Calculated properties

luzonite (Cu<sub>3</sub>AsS<sub>4</sub>) | DFT-HSE06 | calculated bandgap: 1.19 eV; vs measured: band gap 1.2 eV
InBrCl<sub>2</sub> (space group P4<sub>2</sub>/mnm, #136) | DFT-HSE06 | calculated bandgap: 3.09 eV
MgZnSnIrSbO8 (space group P21) | DFT-HSE06 | calculated bandgap: 1.80 eV
HgTe (space group P6222) | DFT-HSE06 | calculated bandgap: 0.00 eV; vs measured: HgTe (F-43m): band gap 0.0 eV (300 K)
NbXeF<sub>7</sub> (space group P2<sub>1</sub>/c, #14) | DFT-HSE06 | calculated bandgap: 5.02 eV
Ag<sub>7</sub>Hg<sub>4</sub>AlSn<sub>3</sub>TcTe<sub>8</sub>Se<sub>8</sub> (space group P1, #1) | r2SCAN+rVV10 | calculated bandgap: 0.16 eV
Ni<sub>2</sub>SiTe (space group R3m, #160) | DFT-r2SCAN | calculated bandgap: 0.00 eV
Y<sub>2</sub>Te<sub>3</sub> (space group Ia-3, #206) | r2SCAN+rVV10 | calculated bandgap: 1.48 eV
MoCoSi (space group P-62m, #189) | DFT-r2SCAN | calculated bandgap: 0.00 eV
Ca<sub>2</sub>MgTiO<sub>5</sub> (space group Ima2, #46) | SCAN | calculated bandgap: 2.82 eV
HgCd<sub>3</sub>O<sub>4</sub> (space group Cmmm, #65) | DFT-HSE06 | calculated bandgap: 0.53 eV
Gd<sub>4</sub>CuHf<sub>2</sub>O<sub>12</sub> (space group P-1, #2) | DFT-HSE06 | calculated bandgap: 2.46 eV
V<sub>2</sub>Mo<sub>2</sub>O<sub>11</sub> (space group Pmmn, #59) | DFT-HSE06 | calculated bandgap: 2.78 eV
IrInSn (space group F-43m, #216) | DFT-HSE06 | calculated bandgap: 0.00 eV
SnGe<sub>6</sub>Si (space group I-42m, #121) | HSEsol | calculated bandgap: 0.53 eV
Al<sub>3</sub>AsSe<sub>3</sub> (space group Cmc2<sub>1</sub>, #36) | r2SCAN+rVV10 | calculated bandgap: 2.20 eV
rock-salt BaS | DFT-HSE06 | calculated bandgap: 3.12 eV; vs measured: band gap 3.78 eV
CuMg23Mo7ReN32 (space group P1) | r2SCANh | calculated bandgap: 2.08 eV
chalcopyrite ZnSiP<sub>2</sub> (space group I-42d, #122) | HSE06 with spin-orbit coupling | calculated bandgap: 1.98 eV; vs measured: band gap 2.1 eV (chalcopyrite, earlier experiments on single crystals)
CuNi3O7 (space group Cm) | DFT-HSE06 | calculated bandgap: 2.41 eV
Sc<sub>2</sub>Cr<sub>3</sub>O<sub>12</sub> (space group P-1, #2) | DFT-HSE06 | calculated bandgap: 3.74 eV
trigonal HfMo<sub>2</sub>O<sub>8</sub> (space group P-3m1, #164) | DFT-HSE06 | calculated bandgap: 4.88 eV
CsInSb (space group C2/m) | DFT-HSE06 | calculated bandgap: 0.74 eV
ZnGa<sub>2</sub>SiP<sub>4</sub> (space group I-42m, #121) | DFT-HSE06 | calculated bandgap: 2.17 eV